Q: What does LC-ωPBE give for ZnBe2S3 (space group Cc)?
A: The calculated smallest valence-to-conduction band gap at the same k-point is 9.170 eV and the median optical transition energy is 13.09 eV.

Q: What does PBEsol give for Ir5Au (space group P4/mmm, no. 123)?
A: The density of states N(E) averaged over approximately EF ± 0.2 eV is 0.925 states/eV per atom, the arithmetic mean of the Voigt and Reuss shear moduli is 157.0 GPa, the VRH-averaged elastic modulus E is 406.4 GPa, the elastic stiffness coefficient c11 is 609.9 GPa, the elastic stiffness coefficient c12 is 180.3 GPa and the elastic stiffness coefficient c13 is 235.1 GPa.

As measured, TaF5 (C2/m) has a volume of 14.23 Å³/atom (diffraction).
Q: What does HSE06+D3 give for tantalum pentafluoride (space group P4/n, no. 85)?
A: The cell volume per atom is 14.5 Å³/atom.

Q: What does r²SCAN give for Cd3In2Al (space group Cmmm, no. 65)?
A: The cell volume per atom is 23.3 Å³/atom.

Task: estimate the r²SCAN result for Ni4AgSe8 (space group F-43m, no. 216) (remark: doubtful: the cells may be in different spin or electronic states, so their differences needn't come from the stated change).
Answer: cell volume per atom 20.2 Å³/atom

Q: What does HSE06 give for Nb6InSn (space group Pm-3, no. 200)?
A: The density of states N(E) averaged over approximately EF ± 0.2 eV is 1.014 states/eV per atom.

Q: What does SOGGA give for TaTiCo2 (space group Pmmm) (P4/mmm order)?
A: The cell volume per atom is 13.2 Å³/atom.

Q: What does vdW-DF3-opt2 give for CsGeO6I (space group P312, no. 149)?
A: The electron effective mass is 0.59 m0.

Q: What does PBEsol give for PbHg4S5 (space group I-4m2, no. 119)?
A: The cell volume per atom is 27.2 Å³/atom.

Task: estimate the HSE06 result for Cs2BiSbO4 (space group C2, no. 5).
Answer: calculated smallest valence-to-conduction band gap at the same k-point 3.313 eV and mh* (harmonic average over directions) 3.405 m0

Task: estimate the MGGAC result for CuCd2ScTe4 (space group Ama2).
Answer: calculated bandgap 1.33 eV

Task: estimate the HSE06 result for BaSrCa2As2O (space group I4mm, no. 107).
Answer: calculated bandgap 1.46 eV

Q: What does SCAN give for Hf2Co6B (space group Fm-3m, no. 225)?
A: The net spin moment is 0.32 μ_B/atom.

Q: What does v2-sregTM give for RbLi2CrO4 (space group I-42m, no. 121) (non-spin-polarized)?
A: The calculated bandgap is 0.00 eV.

Q: What does DD-RSH-CAM give for C14H8S6 (space group P2_1/c, no. 14) (under 1 GPa)?
A: The calculated bandgap is 2.33 eV.

Q: What does PBEsol give for Sc2Co3Al (space group P63/mmc) (on the lattice of Sc2Co3In)?
A: The density of states N(E) averaged over approximately EF ± 0.4 eV is 1.128 states/eV per atom, the spin polarization around the Fermi energy is -41.12 %, the arithmetic mean of the Voigt and Reuss shear moduli is 33.79 GPa, the VRH-averaged elastic modulus E is 89.65 GPa, the elastic stiffness coefficient c11 is 167.9 GPa and the elastic stiffness coefficient c12 is 89.13 GPa.

Task: estimate the PBEsol result for anti-Ruddlesden-Popper Sr4Sb2O (space group I4/mmm).
Answer: cell volume per atom 29.8 Å³/atom

Q: What does r²SCAN give for Ga2Al4AsBi5 (space group P3m1) (-2% biaxial strain in the (11-20) plane)?
A: The calculated bandgap is 0.00 eV.

Task: estimate the HSE06 result for MgHf2Pt4Zn (space group R-3m, no. 166) (+2.4% strain along [0001], no Poisson relaxation).
Answer: calculated bandgap 0.00 eV

Q: What does HSE06 give for Cu4ZnGa3 (space group R-3m, no. 166)?
A: The density of states N(E) averaged over approximately EF ± 0.2 eV is 0.231 states/eV per atom.

Q: What does PBEsol give for tetragonal silver gallium sulfide?
A: The electron effective mass is 0.12 m0.

Task: estimate the PET-MAD-S 1.6 (machine-learned potential) result for Ta3WC4 (space group Pm-3m).
Answer: E_form -0.48 eV per atom

Q: What does SOGGA give for Zr2Pt3 (space group Cmcm)?
A: The E_form is -1.03 eV per atom.

Task: estimate the PET-OMat-S (machine-learned potential) result for Sc3HfAg4 (space group I4/mmm, no. 139) (I4/mmm-ordered, unlike-pair fraction 50%).
Answer: E_form -0.18 eV per atom